DFT results

Crystal	Space group	System	Theory	Remark	Result	lab value
SrBaO$_2$	Pmmn, orthorhombic	temperature: 300, carriers: holes, doping: 19	AMSET in r²SCAN with spin-orbit coupling	-	S (AMSET, p = 10¹⁹ cm⁻³, T = 300 K) 407 μV K⁻¹	-
InBiSe$_3$	R3m, rhombohedral	-	r²SCAN+rVV10	-	calculated E$_{gap}$ 1.03 eV	InBiSe3 (alloy, R-3m): band gap 0.85 eV (film, optical)
Al$_2$Zn$_{10}$Sc	Immm, orthorhombic	-	r²SCAN+rVV10	-	charge-current spin polarization P$_j$ (majority spin positive) 0.0 %; √⟨v_F²⟩ 7.87 10⁵ m/s; minimum plasma frequency over all directions 4.56 eV; resistivity–MFP product 16.6 10⁻¹⁶ Ω m²; resistivity × electron MFP, best axis 13.3 10⁻¹⁶ Ω m²; resistivity × electron MFP, worst axis 19.4 10⁻¹⁶ Ω m²	-
FeSi-type AlPt	-	-	DFT (r2SCAN)	-	formation energy from the elements -1.11 eV per atom	formation enthalpy -199.9 kJ/mol, or -1.036 eV/atom (quoted from the de Boer and Pretorius compilations)
Cd$_2$Au$_4$Ba	I4/mmm, tetragonal	-	PBEsol, at 300 K with vibrations	-	mean atomic volume at T = 300 K from the PBEsol functional with lattice vibrations 21.59 Å3/atom	-
ZnLiF$_3$	R3c, rhombohedral	-	DFT (r2SCAN)	-	volume 10.2 Å3/atom	-
BiPbAu$_2$Ca$_2$	P3m1, trigonal	-	isotropic Eliashberg theory in PBEsol	-	superconducting T$_c$ within the isotropic approximation to Eliashberg theory 0.0 K	-
BiRhTe	P213	-	DFT (r2SCAN)	-	volume 23.6 Å3/atom	-
MnHfB$_4$	P6/mmm, hexagonal	-	DFT (r2SCAN)	-	mass per unit volume 8.63 g/cm^3; energy relative to the most stable decomposition products 22 meV/atom; cohesion energy 6.41 eV per atom; density of states at the Fermi level 0.09 per eV per atom	-
WKO$_3$	Pm$\bar{3}$m, cubic	-	DFT (r2SCAN)	-	formation energy from the elements -2.33 eV per atom	-
ZrGeSb	Pnma	-	DFT (PBEsol)	-	formation energy from the elements -0.64 eV per atom	-
Ti$_2$CsAs$_2$H	P4/mmm, tetragonal	-	r²SCAN+rVV10	the magnetic order is undecided	maximum local magnetic moment 0.27 μ_B; net magnetization 0.08 T; unsigned degree of spin polarisation at E$_F$ 56 %; energy gain of the FM state over the most stable alternative spin configuration 0.0 meV per magnetic atom	-